Simulation summary

compound & symmetry & case & observed & method & remark & result \\
\hline
SnTeO$_{5}$ & Pnma, #62 & - & - & r2SCAN meta-GGA & - & volume per atom 18.0 Å^3/atom \\
TlAlSb$_{2}$ & P-4m2, #115 & - & - & DFT (PBEsol) & - & volume per atom 32.8 Å^3/atom \\
Bi$_{3}$SbTe$_{6}$ & - & 2D form, uniaxial ε = +2% along the shortest lattice translation & - & r2SCAN meta-GGA & doubtful: the cell may not be fully relaxed & average nearest-neighbor distance 3.065 Å; shortest Te–X distance (X in the first shell) 2.945 Å; distance from tellurium to the furthest atom in its first coordination sphere 3.302 Å \\
Sn$_{3}$S$_{4}$Se$_{2}$ & Cm, #8 & -2.25% biaxial strain parallel to (001), zero out-of-plane strain & - & DFT-LDA & doubtful & electron effective mass 0.29 mₑ \\
PdBrCl & Cc, #9 & - & - & r2SCAN meta-GGA & - & calculated band gap 0.81 eV \\
Fe$_{4}$C & Pm-3m, #221 & - & - & r2SCAN meta-GGA & doubtful & volume per atom 11.1 Å^3/atom \\
rock-salt lanthanum mononitride & - & (001)-plane biaxial strain: +2% & - & DFT (PBEsol) & - & strain energy 9.242 meV atom⁻¹; mean in-plane stress σ$_{∥}$ (positive = tensile) 4.313 GPa \\
PbSrHfTiO6 & Pmm2 & - & - & PW91 & - & orientationally averaged effective hole mass (harmonic average) 0.561 mₑ \\
cubic BaTiO3 & Pm-3m & +1% uniaxial strain along [001] & BaTiO3 (P4mm): electron mass = 6.5 m_e (n-type) & DFT-LDA & doubtful: the differences between the cells may be largely numerical noise or rounding & electron effective mass 0.54 mₑ \\
Ga$_{6}$P$_{5}$As & P3m1, #156 & - & - & SevenNet-0 (machine-learned potential) & - & volume per atom 21.3 Å^3/atom \\
carbon dioxide & Fd-3m, #227 & - & CO2 (Pa-3): volume = 14.82 Å³/atom (150 K, diffraction) & DFT-LDA & - & volume per atom 10.3 Å^3/atom \\
ditantalum pentoxide & Cmmm, #65 & -2% [010] uniaxial strain & - & DFT (PBE) & - & distance from tantalum to the furthest atom in its first coordination sphere 2.184 Å; mean ε$_{trans}$ 0.569 % \\